Relaxed structures from a DFT study of interstitial Au in SrBi2Ta2O9 (Cmc21)

They can include metastable forms and reference structures, such as a clean host or a free molecule. Learned potentials proposed many of the starting structures, and made any amorphous part.

A periodic cell (AuBi16O72Sr8Ta16, charge +3), relaxed in r2SCAN with forces of up to 0.23 eV/Å left:
113
Lattice="0 0 -11.1166 0 11.1055 -5.5583 12.5713 -2.7764 0" pbc="T T T"
O 10.433 8.367 -15.501
O 1.738 8.361 -15.387
O 6.337 8.431 -15.211
O 12.562 3.948 -14.058
O 3.986 7.287 -14.083
Ta 10.467 4.169 -13.982
O 8.602 4.512 -14.048
Sr 12.549 6.927 -13.996
Ta 2.143 6.952 -14.007
Bi 5.147 9.746 -13.757
Bi 5.087 4.089 -13.635
Bi 7.649 6.727 -13.598
O 10.478 2.699 -12.696
O 2.113 5.464 -12.702
O 10.467 8.259 -12.71
O 1.73 2.687 -12.624
O 10.846 5.517 -12.615
O 1.725 8.253 -12.597
O 6.488 8.422 -12.551
O 6.291 5.515 -12.411
O 6.284 2.759 -12.291
O 8.58 6.582 -11.364
O 3.976 9.478 -11.393
O 8.581 1.026 -11.303
Ta 1.921 4.052 -11.332
O 0.022 4.424 -11.26
Ta 2.065 9.692 -11.263
Sr 12.526 -1.471 -11.216
Ta 10.414 1.364 -11.213
Sr 12.531 4.194 -11.233
Ta 10.417 6.927 -11.219
Bi 5.124 7.6 -11.167
O 0.002 9.903 -11.241
O 3.948 3.882 -11.119
Bi 7.618 -1.254 -10.809
Bi 7.438 4.287 -10.823
Bi 5.049 1.568 -10.725
O 10.878 0.033 -9.863
O 2.117 0.069 -9.938
O 1.684 2.777 -9.858
O 10.456 2.824 -9.924
O 2.102 5.53 -9.894
O 10.439 8.385 -9.924
Au 4.098 5.413 -9.783
O 10.813 5.574 -9.838
O 1.787 8.357 -9.827
O 6.326 8.527 -9.655
O 6.317 0.059 -9.59
O 6.112 5.576 -9.641
O 6.334 2.786 -9.505
O 8.628 -0.991 -8.601
O 0.029 6.687 -8.566
O 3.936 7.039 -8.567
O 12.553 -1.633 -8.527
Ta 10.476 -1.388 -8.453
O 3.962 1.665 -8.485
Ta 10.381 4.182 -8.452
O 8.555 4.506 -8.487
Ta 2.077 1.403 -8.435
Sr 12.549 1.374 -8.413
Ta 1.946 6.996 -8.358
Sr 12.526 6.97 -8.446
Bi 7.653 1.211 -7.981
Bi 5.111 9.612 -7.995
Bi 7.495 6.707 -7.937
Bi 5.039 3.753 -7.702
O 2.018 -0.085 -7.175
O 10.487 2.709 -7.163
O 10.49 8.268 -7.158
O 10.85 -0.049 -7.071
O 1.71 2.734 -7.061
O 2.06 5.484 -7.122
O 10.887 5.484 -7.08
O 1.705 8.29 -7.032
O 6.327 -0.056 -6.82
O 6.305 8.234 -6.829
O 6.253 5.421 -6.726
O 6.444 2.615 -6.61
O 8.604 6.576 -5.881
O 8.629 1.025 -5.751
O 3.967 9.354 -5.764
Sr 12.547 -1.423 -5.661
Ta 10.488 1.383 -5.669
O 3.947 3.735 -5.683
O 0 4.384 -5.704
Ta 10.471 6.912 -5.683
O 12.561 7.133 -5.701
Ta 2.077 4.141 -5.639
Sr 12.541 4.162 -5.585
Ta 2.128 9.731 -5.631
Bi 7.684 -1.122 -5.195
Bi 7.581 4.297 -5.185
Bi 5.03 7.12 -5.216
Bi 5.04 1.472 -5.104
O 2.109 0.056 -4.41
O 10.47 2.823 -4.357
O 2.104 5.595 -4.351
O 10.863 0.023 -4.301
O 1.688 2.8 -4.27
O 10.792 5.577 -4.288
O 6.332 0.109 -3.965
O 6.269 5.609 -3.998
O 6.308 2.874 -3.941
O 8.633 -0.952 -2.963
O 0.002 1.152 -2.954
O 3.959 1.695 -3.005
Ta 10.479 -1.363 -2.881
Ta 2.109 1.329 -2.943
Sr 12.531 1.408 -2.933
Bi 7.567 1.27 -2.397
O 2.084 -0.098 -1.614
O 10.889 -0.024 -1.495
O 6.28 -0.068 -1.229

A periodic cell (AuBi16O72Sr8Ta16, charge +1), relaxed in r2SCAN with forces of up to 0.33 eV/Å left:
113
Lattice="0 0 -11.1166 0 11.1055 -5.5583 12.5713 -2.7764 0" pbc="T T T"
O 10.46 8.419 -15.539
O 1.718 8.383 -15.401
O 6.336 8.394 -15.139
O 8.644 4.536 -14.145
O 0.009 6.727 -14.06
O 3.979 7.301 -14.125
Ta 10.494 4.181 -13.999
Ta 2.135 6.972 -14.005
Sr 0.015 9.724 -13.99
Bi 5.101 3.982 -13.655
Bi 7.593 6.753 -13.556
Bi 5.131 9.618 -13.63
O 10.45 8.232 -12.756
O 10.429 2.684 -12.744
O 2.105 5.492 -12.724
O 10.875 5.494 -12.615
O 1.751 8.294 -12.613
O 6.3 2.649 -12.353
O 6.392 5.388 -12.448
O 6.364 8.295 -12.393
O 3.696 3.415 -11.634
O 8.598 0.994 -11.272
O 12.546 1.646 -11.333
Ta 1.924 4.157 -11.26
O 8.637 6.502 -11.338
O 12.563 7.177 -11.303
O 3.971 9.464 -11.269
Sr 12.545 -1.433 -11.199
Ta 10.428 1.37 -11.222
Ta 10.476 6.939 -11.225
Sr 0.006 6.971 -11.209
Ta 2.076 9.742 -11.227
Bi 7.639 -1.296 -10.751
Bi 5.173 1.445 -10.786
Bi 7.674 4.361 -10.766
Bi 4.991 7.482 -10.824
Au 4.723 4.663 -10.449
O 10.471 2.865 -9.97
O 10.405 8.421 -9.986
O 2.106 0.077 -9.948
O 2.013 5.617 -9.95
O 1.703 8.381 -9.859
O 10.894 0.068 -9.841
O 1.663 2.828 -9.837
O 10.888 5.612 -9.838
O 6.322 5.705 -9.656
O 6.341 -0.013 -9.531
O 6.442 2.722 -9.503
O 6.339 8.529 -9.544
O 8.642 -1.028 -8.591
O 8.642 4.578 -8.568
O 3.948 7.397 -8.591
O 12.56 -1.633 -8.51
Ta 2.112 1.413 -8.455
O 3.965 1.729 -8.467
O 0.003 6.717 -8.481
Ta 2.121 6.963 -8.452
Ta 10.495 -1.379 -8.445
Sr 12.569 1.412 -8.404
Ta 10.494 4.182 -8.444
Sr 0.016 9.717 -8.418
Bi 7.592 1.228 -8.008
Bi 7.559 6.744 -7.925
Bi 5.057 9.568 -7.929
Bi 4.991 3.84 -7.741
O 2.075 -0.064 -7.174
O 10.431 2.685 -7.194
O 2.188 5.48 -7.181
O 10.453 8.237 -7.2
O 10.853 -0.052 -7.054
O 1.711 2.741 -7.069
O 1.725 8.283 -7.06
O 10.868 5.491 -7.049
O 6.311 -0.076 -6.784
O 6.284 5.433 -6.765
O 6.311 8.226 -6.77
O 6.385 2.625 -6.676
O 0.021 4.428 -5.775
O 8.62 6.574 -5.812
O 3.973 9.372 -5.75
O 8.629 1.022 -5.687
Sr 0.002 1.383 -5.66
Ta 10.47 1.386 -5.668
O 3.953 3.751 -5.704
Ta 2.076 4.163 -5.661
Ta 10.488 6.93 -5.672
O 12.567 7.167 -5.744
Ta 2.122 9.716 -5.671
Sr 0.016 6.958 -5.64
Bi 7.652 -1.152 -5.175
Bi 5.064 1.462 -5.158
Bi 7.612 4.314 -5.201
Bi 5.049 7.086 -5.197
O 2.06 0.087 -4.39
O 10.514 2.859 -4.402
O 2.105 5.628 -4.389
O 10.897 0.056 -4.293
O 1.667 2.831 -4.29
O 10.862 5.615 -4.281
O 6.328 0.117 -3.965
O 6.352 2.846 -3.992
O 6.307 5.625 -4.041
O 12.532 -1.67 -3.001
O 8.638 -0.974 -3.007
O 3.924 1.753 -3.027
Ta 10.497 -1.376 -2.892
Ta 2.077 1.424 -2.886
Sr 12.533 1.429 -2.912
Bi 7.599 1.231 -2.411
O 2.099 -0.061 -1.612
O 10.855 -0.054 -1.493
O 1.511 2.719 -1.548
O 6.332 -0.094 -1.177

A periodic cell (AuBi16O72Sr8Ta16, charge +2, atomic moments summing to 0.9 μB), relaxed in r2SCAN with forces of up to 0.31 eV/Å left:
113
Lattice="0 0 -11.1166 0 11.1055 -5.5583 12.5713 -2.7764 0" pbc="T T T"
O 10.438 8.382 -15.5
O 1.729 8.364 -15.388
O 6.323 8.431 -15.198
O 12.565 3.933 -14.056
O 8.613 4.529 -14.07
O 3.981 7.295 -14.083
Ta 10.475 4.172 -13.985
Sr 12.559 6.934 -13.993
Ta 2.139 6.958 -14.004
Bi 5.144 9.709 -13.722
Bi 5.082 4.053 -13.604
Bi 7.642 6.728 -13.605
O 10.447 2.7 -12.705
O 2.118 5.473 -12.702
O 10.468 8.261 -12.717
O 1.682 2.698 -12.633
O 10.867 5.511 -12.617
O 1.718 8.263 -12.601
O 6.47 8.387 -12.518
O 6.3 5.498 -12.401
O 6.291 2.733 -12.298
O 8.599 6.57 -11.38
O 3.975 9.436 -11.358
O 8.586 1.011 -11.296
O 12.554 1.616 -11.326
O 3.913 3.765 -11.259
Ta 1.935 4.074 -11.315
Ta 2.08 9.695 -11.25
O -0.001 9.925 -11.256
Sr 12.529 -1.451 -11.217
Ta 10.427 1.366 -11.217
Sr 12.541 4.174 -11.215
Ta 10.439 6.927 -11.225
Bi 5.148 7.527 -11.088
Bi 7.594 -1.24 -10.805
Bi 7.501 4.318 -10.796
Bi 5.051 1.567 -10.743
O 10.882 0.036 -9.856
O 2.124 0.07 -9.937
O 1.678 2.79 -9.852
O 10.472 2.822 -9.924
O 1.937 5.556 -9.909
O 10.432 8.384 -9.933
Au 4.083 5.331 -9.78
O 10.821 5.58 -9.842
O 1.737 8.368 -9.835
O 6.313 0.059 -9.573
O 6.233 5.658 -9.643
O 6.347 8.521 -9.623
O 6.323 2.818 -9.519
O 8.632 -0.99 -8.582
O 3.916 7.195 -8.555
O 12.562 -1.638 -8.523
Ta 10.48 -1.38 -8.45
O 3.959 1.699 -8.494
O 12.566 3.949 -8.508
O 8.579 4.51 -8.498
Ta 2.081 1.405 -8.437
Sr 12.556 1.404 -8.423
Ta 10.419 4.182 -8.444
Ta 1.989 6.997 -8.379
Sr 12.531 6.954 -8.437
Bi 7.636 1.195 -7.989
Bi 7.532 6.704 -7.97
Bi 5.079 9.569 -7.986
Bi 5.06 3.762 -7.707
O 2.046 -0.08 -7.171
O 10.475 2.704 -7.16
O 10.475 8.261 -7.159
O 10.868 -0.046 -7.068
O 1.705 2.738 -7.063
O 2.084 5.487 -7.138
O 10.865 5.497 -7.065
O 1.69 8.292 -7.037
O 6.323 -0.071 -6.811
O 6.302 8.213 -6.827
O 6.274 5.424 -6.745
O 6.438 2.602 -6.624
O 8.635 1.017 -5.757
O 8.603 6.562 -5.816
O 3.956 9.338 -5.773
Sr 12.556 -1.418 -5.66
Ta 10.489 1.381 -5.668
O 3.947 3.745 -5.699
O 0.005 4.398 -5.713
Ta 10.459 6.918 -5.673
O 12.563 7.149 -5.7
Ta 2.08 4.147 -5.644
Sr 12.547 4.167 -5.608
Ta 2.118 9.728 -5.641
Bi 7.673 -1.123 -5.196
Bi 7.58 4.308 -5.178
Bi 5.043 7.108 -5.22
Bi 5.045 1.484 -5.109
O 2.109 0.063 -4.403
O 10.47 2.826 -4.362
O 2.111 5.603 -4.358
O 10.868 0.024 -4.3
O 1.686 2.807 -4.274
O 10.823 5.583 -4.283
O 6.33 0.112 -3.977
O 6.275 5.621 -4.005
O 6.31 2.87 -3.946
O 12.562 -1.636 -2.962
O 8.627 -0.964 -2.979
O 3.949 1.72 -2.993
Ta 10.472 -1.373 -2.884
Ta 2.099 1.35 -2.928
Sr 12.53 1.402 -2.915
Bi 7.562 1.252 -2.39
O 2.084 -0.088 -1.611
O 10.859 -0.041 -1.499
O 6.283 -0.092 -1.23

A periodic cell (AuBi16O72Sr8Ta16, charge +4, atomic moments summing to 0.9 μB), relaxed in r2SCAN with forces of up to 0.19 eV/Å left:
113
Lattice="0 0 -11.1166 0 11.1055 -5.5583 12.5713 -2.7764 0" pbc="T T T"
O 10.425 8.367 -15.496
O 1.737 8.362 -15.391
O 6.32 8.44 -15.201
O 12.564 3.94 -14.072
O 8.598 4.512 -14.065
O 3.984 7.307 -14.092
Ta 10.47 4.167 -13.986
Sr 12.544 6.921 -14.002
Ta 2.137 6.955 -14.008
Bi 5.131 9.743 -13.748
Bi 5.085 4.074 -13.628
Bi 7.64 6.732 -13.616
O 10.478 2.704 -12.694
O 2.123 5.482 -12.687
O 10.472 8.266 -12.707
O 1.756 2.701 -12.629
O 10.848 5.518 -12.622
O 1.716 8.262 -12.608
O 6.454 8.391 -12.543
O 6.29 5.515 -12.413
O 6.283 2.75 -12.277
O 8.582 6.564 -11.363
O 3.98 9.448 -11.417
O 8.579 1.026 -11.306
Ta 1.928 4.062 -11.329
O 0.031 4.431 -11.257
Ta 2.063 9.696 -11.271
Sr 12.526 -1.463 -11.23
Ta 10.412 1.366 -11.215
Sr 12.532 4.196 -11.239
Ta 10.42 6.927 -11.222
Bi 5.097 7.561 -11.17
O 0.013 9.908 -11.249
O 3.959 3.894 -11.079
Bi 7.593 -1.25 -10.809
Bi 7.463 4.327 -10.831
Bi 5.049 1.575 -10.745
O 10.877 0.027 -9.867
O 2.175 0.082 -9.924
O 1.672 2.776 -9.865
O 10.461 2.819 -9.919
O 2.131 5.517 -9.863
O 10.445 8.381 -9.92
O 10.823 5.577 -9.846
O 1.803 8.352 -9.838
Au 4.122 5.397 -9.713
O 6.3 8.499 -9.664
O 6.311 0.086 -9.587
O 6.131 5.608 -9.648
O 6.307 2.839 -9.483
O 8.623 -0.991 -8.578
O 0.027 6.703 -8.578
O 12.567 -1.645 -8.529
Ta 10.473 -1.387 -8.455
Ta 10.387 4.189 -8.456
O 8.563 4.524 -8.516
O 3.942 7.027 -8.514
Ta 2.041 1.422 -8.433
Sr 12.535 1.394 -8.43
O 3.954 1.795 -8.433
Ta 1.941 7.014 -8.358
Sr 12.528 6.979 -8.447
Bi 7.681 1.161 -7.965
Bi 5.095 9.588 -7.983
Bi 7.493 6.707 -7.949
Bi 5.083 3.682 -7.72
O 2.053 -0.07 -7.174
O 10.491 2.717 -7.158
O 10.499 8.273 -7.154
O 10.864 -0.042 -7.08
O 1.664 2.745 -7.067
O 2.016 5.505 -7.114
O 10.889 5.496 -7.084
O 1.702 8.31 -7.037
O 6.334 -0.084 -6.81
O 6.237 5.368 -6.784
O 6.307 8.224 -6.82
O 6.447 2.577 -6.608
O 8.595 6.56 -5.879
O 8.629 1.001 -5.764
O 3.945 3.741 -5.823
O 3.964 9.337 -5.763
Sr 12.542 -1.422 -5.651
Ta 10.483 1.381 -5.67
Ta 2.046 4.157 -5.658
O 0.003 4.386 -5.681
Ta 10.462 6.913 -5.684
O 12.568 7.144 -5.681
Sr 12.537 4.172 -5.593
Ta 2.125 9.742 -5.622
Bi 7.672 -1.156 -5.189
Bi 7.586 4.287 -5.164
Bi 4.997 7.139 -5.201
Bi 5.038 1.44 -5.088
O 2.126 0.048 -4.404
O 10.455 2.818 -4.358
O 10.857 0.021 -4.303
O 1.735 2.803 -4.283
O 2.135 5.586 -4.347
O 10.791 5.576 -4.293
O 6.33 0.088 -3.961
O 6.263 5.608 -4.012
O 6.299 2.869 -3.942
O 8.627 -0.961 -2.953
O 0.015 1.17 -2.959
O 3.975 1.687 -2.995
Ta 10.476 -1.361 -2.881
Ta 2.119 1.33 -2.942
Sr 12.538 1.4 -2.933
Bi 7.568 1.25 -2.39
O 2.087 -0.086 -1.603
O 10.889 -0.019 -1.499
O 6.261 -0.07 -1.221

A periodic cell (AuBi16O72Sr8Ta16, charge +5), relaxed in r2SCAN with forces of up to 0.14 eV/Å left:
113
Lattice="0 0 -11.1166 0 11.1055 -5.5583 12.5713 -2.7764 0" pbc="T T T"
O 10.431 8.436 -15.534
O 1.707 8.362 -15.424
O 6.342 8.413 -15.027
O 12.542 3.958 -14.086
O 3.946 7.376 -14.127
Ta 10.461 4.182 -14.04
O 8.585 4.565 -14.005
Ta 2.113 6.962 -13.997
Sr 0.002 9.698 -14.024
Bi 5.064 9.637 -13.598
Bi 7.444 6.77 -13.533
O 10.407 8.214 -12.788
O 10.415 2.693 -12.733
O 2.096 5.485 -12.73
O 10.822 5.454 -12.58
O 1.675 8.289 -12.63
O 6.175 2.887 -12.374
O 5.793 5.795 -12.256
O 6.313 8.344 -12.271
O 3.836 3.622 -11.431
O 8.647 0.996 -11.334
Ta 10.526 1.313 -11.253
O 12.561 1.606 -11.326
O 8.636 6.491 -11.322
Sr 0.019 6.897 -11.259
Ta 10.524 7.025 -11.263
O 12.544 7.197 -11.292
Sr 0.029 1.331 -11.192
Ta 2.046 4.124 -11.238
O 3.942 9.145 -11.233
Ta 2.046 9.677 -11.222
Au 6.11 4.328 -10.964
Bi 8.869 4.331 -10.941
Bi 7.595 -1.177 -10.706
Bi 4.88 1.392 -10.671
Bi 5.149 7.432 -10.681
O 10.512 2.849 -9.989
O 10.389 8.435 -9.98
O 2.072 0.046 -9.947
O 10.808 5.535 -9.923
O 2.067 5.582 -9.946
O 1.603 8.347 -9.869
O 10.904 0.038 -9.834
O 1.679 2.783 -9.842
O 6.171 2.84 -9.644
O 5.898 5.707 -9.584
O 6.241 0.056 -9.505
O 6.428 8.512 -9.469
O 3.939 7.404 -8.837
O 8.686 4.482 -8.748
O 3.952 1.648 -8.561
O 12.564 -1.661 -8.47
O 8.625 -0.941 -8.539
O 0.008 6.708 -8.479
Ta 2.095 6.942 -8.492
Ta 10.477 -1.347 -8.447
Ta 2.073 1.379 -8.436
Ta 10.562 4.15 -8.354
Sr 0.036 4.154 -8.429
Sr 12.57 6.927 -8.403
Bi 7.601 1.234 -7.934
Bi 5.094 9.648 -7.895
Bi 4.919 3.956 -7.8
Bi 7.552 6.779 -7.817
O 10.435 2.653 -7.2
O 2.2 5.49 -7.192
O 10.416 8.232 -7.218
O 2.137 -0.11 -7.145
O 1.744 2.732 -7.072
O 1.798 8.266 -7.086
O 10.878 -0.07 -7.046
O 10.828 5.49 -7.049
O 6.289 2.656 -6.755
O 6.245 5.424 -6.753
O 6.31 -0.074 -6.749
O 6.321 8.268 -6.726
O 8.628 1.014 -5.798
O 0.008 4.427 -5.774
O 8.589 6.591 -5.819
O 12.532 7.131 -5.759
Sr 0.038 1.412 -5.663
Ta 10.504 1.364 -5.65
O 3.958 3.784 -5.725
Ta 2.086 4.17 -5.664
Ta 10.465 6.968 -5.651
O 3.998 9.421 -5.709
Ta 2.128 9.691 -5.668
Sr 0.033 6.966 -5.616
Bi 7.671 -1.111 -5.169
Bi 5.052 1.439 -5.248
Bi 7.49 4.304 -5.122
Bi 5.006 7.15 -5.116
O 2.117 0.024 -4.391
O 10.439 2.853 -4.408
O 2.103 5.62 -4.381
O 10.893 0.049 -4.291
O 1.697 2.821 -4.298
O 10.797 5.615 -4.282
O 6.324 0.118 -3.977
O 6.212 2.841 -4.023
O 6.223 5.63 -3.944
O 12.549 -1.673 -3.011
O 8.652 -0.845 -2.958
O 3.921 1.756 -2.993
Ta 10.487 -1.374 -2.881
Ta 2.033 1.379 -2.893
Sr 0.015 4.205 -2.889
Bi 4.733 3.808 -2.668
Bi 7.612 1.227 -2.377
O 2.077 -0.082 -1.611
O 10.925 -0.079 -1.5
O 1.627 2.707 -1.542
O 6.292 -0.006 -1.177

A periodic cell (AuBi16O72Sr8Ta16, charge +5, atomic moments summing to 1.8 μB), relaxed in r2SCAN with forces of up to 0.13 eV/Å left:
113
Lattice="0 0 -11.1166 0 11.1055 -5.5583 12.5713 -2.7764 0" pbc="T T T"
O 10.394 8.455 -15.542
O 1.712 8.385 -15.406
O 6.329 8.407 -15.066
O 12.551 3.977 -14.082
O 3.961 7.358 -14.127
Ta 10.467 4.183 -14.045
O 8.584 4.536 -14.04
Ta 2.119 6.977 -13.995
Sr 0.002 9.703 -14.015
Bi 5.063 9.59 -13.59
Bi 7.464 6.753 -13.525
O 10.431 8.227 -12.8
O 10.423 2.699 -12.737
O 2.098 5.499 -12.733
O 1.646 2.731 -12.648
O 10.8 5.454 -12.577
O 1.717 8.306 -12.616
O 5.923 5.619 -12.354
O 6.166 2.816 -12.343
O 6.289 8.285 -12.304
O 3.853 3.655 -11.413
O 8.646 1 -11.341
Ta 10.519 1.332 -11.252
O 12.568 1.635 -11.311
O 8.634 6.532 -11.333
Ta 10.536 7.053 -11.265
O 12.531 7.194 -11.289
Sr 0.028 1.357 -11.205
Ta 2.06 4.157 -11.229
Sr 0.037 6.933 -11.239
O 3.964 9.323 -11.217
Ta 2.084 9.719 -11.22
Au 6.149 4.253 -10.944
Bi 8.913 4.373 -10.944
Bi 7.571 -1.21 -10.731
Bi 4.882 1.344 -10.702
Bi 4.978 7.354 -10.729
O 10.496 2.863 -9.986
O 10.396 8.458 -9.984
O 2.135 0.081 -9.949
O 2.116 5.63 -9.949
O 10.786 5.552 -9.927
O 1.661 8.38 -9.858
O 10.897 0.056 -9.832
O 1.671 2.819 -9.839
O 6.145 2.816 -9.585
O 6.233 0.049 -9.513
O 5.907 5.596 -9.531
O 6.355 8.425 -9.523
O 8.687 4.509 -8.743
O 3.946 7.418 -8.629
O 12.565 -1.651 -8.51
Ta 10.471 -1.335 -8.459
O 8.617 -0.948 -8.526
O 3.94 1.768 -8.524
O 12.556 3.956 -8.516
Ta 2.114 6.973 -8.464
Ta 2.039 1.407 -8.443
Sr 0.021 4.186 -8.434
Sr 0.005 9.728 -8.407
Ta 10.567 4.162 -8.342
Bi 7.625 1.173 -7.92
Bi 7.531 6.744 -7.874
Bi 5.065 9.577 -7.937
Bi 4.984 3.868 -7.809
O 2.098 -0.072 -7.154
O 10.437 2.661 -7.193
O 2.138 5.505 -7.191
O 10.445 8.237 -7.222
O 10.889 -0.062 -7.05
O 1.71 2.746 -7.071
O 1.723 8.29 -7.065
O 10.851 5.502 -7.041
O 6.239 5.388 -6.781
O 6.311 -0.113 -6.745
O 6.316 2.617 -6.733
O 6.33 8.247 -6.749
O 8.591 6.582 -5.861
O 8.628 0.987 -5.799
O 3.952 3.803 -5.826
O 0.012 4.43 -5.759
Ta 2.051 4.19 -5.672
Ta 10.455 6.979 -5.654
O 12.533 7.169 -5.717
O 3.982 9.398 -5.733
Ta 2.119 9.703 -5.667
Sr 0.04 1.419 -5.641
Ta 10.482 1.355 -5.649
Sr 0.027 6.977 -5.607
Bi 7.6 -1.227 -5.183
Bi 5.058 1.396 -5.209
Bi 7.514 4.285 -5.107
Bi 5.002 7.136 -5.147
O 2.083 0.069 -4.391
O 10.447 2.859 -4.415
O 2.116 5.637 -4.387
O 10.889 0.064 -4.278
O 1.731 2.848 -4.292
O 10.792 5.63 -4.276
O 6.314 0.064 -3.975
O 6.225 2.829 -4.014
O 6.221 5.615 -3.981
O 12.554 -1.638 -2.999
O 3.936 1.748 -2.99
Ta 10.487 -1.362 -2.875
O 8.638 -0.884 -2.934
Ta 2.056 1.403 -2.879
Sr 0.018 4.213 -2.875
Bi 4.785 3.857 -2.655
Bi 7.614 1.169 -2.377
O 2.076 -0.066 -1.606
O 10.92 -0.061 -1.496
O 6.269 -0.03 -1.165

A periodic cell (AuBi16O72Sr8Ta16, charge -1), relaxed in r2SCAN with forces of up to 0.27 eV/Å left:
113
Lattice="0 0 -11.1166 0 11.1055 -5.5583 12.5713 -2.7764 0" pbc="T T T"
O 10.448 8.413 -15.485
O 1.705 8.384 -15.398
O 6.269 8.424 -15.14
O 0.063 6.637 -14.143
O 3.935 7.323 -14.137
Sr 0.108 9.829 -14.097
Ta 2.047 6.95 -13.986
Ta 10.407 4.346 -13.828
Bi 7.54 6.661 -13.576
Bi 4.987 9.495 -13.554
Bi 5.005 3.97 -13.544
O 2.118 5.458 -12.715
O 11.567 5.523 -12.671
O 10.504 8.209 -12.733
O 1.723 2.715 -12.57
O 10.506 2.814 -12.63
O 1.775 8.27 -12.587
O 9.332 5.5 -12.377
O 6.213 8.187 -12.385
O 6.285 2.683 -12.335
O 6.268 5.424 -12.32
Ta 10.663 6.755 -11.397
O 8.595 1.071 -11.326
O 3.96 3.764 -11.286
O 0.003 4.358 -11.26
O 3.964 9.348 -11.288
Sr 12.53 -1.365 -11.204
Ta 10.444 1.364 -11.226
Ta 2.114 4.139 -11.202
Ta 2.116 9.713 -11.201
O 0.059 10.007 -11.203
Sr 0.101 6.828 -11.128
Bi 7.495 -1.257 -10.773
Bi 5.001 1.543 -10.765
Bi 4.957 7.161 -10.751
Bi 7.485 4.341 -10.721
Au 8.23 7.273 -10.556
O 2.046 0.078 -9.948
O 10.463 2.792 -9.861
O 10.888 5.529 -9.877
O 2.136 5.639 -9.942
O 10.644 8.366 -9.923
O 10.817 0.036 -9.825
O 1.703 2.839 -9.803
O 1.714 8.389 -9.808
O 6.256 0.079 -9.571
O 6.189 8.495 -9.572
O 6.267 2.815 -9.532
O 6.121 5.574 -9.477
O 3.938 1.725 -8.578
O 12.557 -1.567 -8.486
O 8.581 -1.048 -8.499
O 0.01 6.686 -8.481
O 3.931 7.352 -8.493
Ta 10.426 -1.352 -8.405
Ta 2.089 1.416 -8.428
Sr 12.529 1.378 -8.386
Ta 10.454 4.168 -8.425
O 8.606 4.523 -8.449
Ta 2.091 6.947 -8.402
Sr 12.535 6.954 -8.434
Bi 7.458 1.233 -8.017
Bi 4.963 3.998 -7.991
Bi 4.997 9.557 -7.968
Bi 7.476 6.7 -7.821
O 2.109 -0.089 -7.174
O 2.149 5.44 -7.177
O 10.475 2.742 -7.09
O 10.405 8.276 -7.134
O 10.802 -0.039 -7.023
O 1.715 2.711 -7.032
O 10.864 5.523 -7.046
O 1.678 8.265 -7.022
O 6.197 -0.055 -6.801
O 6.22 2.656 -6.803
O 6.133 5.432 -6.721
O 6.267 8.275 -6.743
O 8.591 1.087 -5.66
O 3.929 3.736 -5.713
O 0.008 4.415 -5.725
O 8.6 6.545 -5.735
O 12.539 7.192 -5.725
O 3.941 9.363 -5.718
Ta 2.099 9.711 -5.672
Sr 12.542 -1.379 -5.644
Ta 10.449 1.448 -5.569
Ta 2.087 4.161 -5.633
Sr 12.515 4.169 -5.584
Ta 10.457 6.947 -5.643
Bi 7.498 -1.046 -5.199
Bi 4.946 1.586 -5.209
Bi 7.522 4.25 -5.2
Bi 4.957 7.095 -5.143
O 2.162 0.108 -4.388
O 2.186 5.632 -4.402
O 10.901 0.042 -4.273
O 10.498 2.84 -4.27
O 1.663 2.832 -4.246
O 10.837 5.643 -4.199
O 6.249 2.857 -4.007
O 6.229 5.606 -4.001
O 6.199 0.145 -3.946
O 8.556 4.4 -3.229
O 8.627 -1.002 -3.064
O 3.935 1.812 -2.951
Ta 10.47 -1.429 -2.947
O 0.018 1.163 -2.861
Ta 2.085 1.411 -2.87
Sr 12.52 1.406 -2.829
Bi 7.526 1.241 -2.414
O 2.129 -0.105 -1.63
O 10.82 -0.024 -1.506
O 6.279 -0.091 -1.215
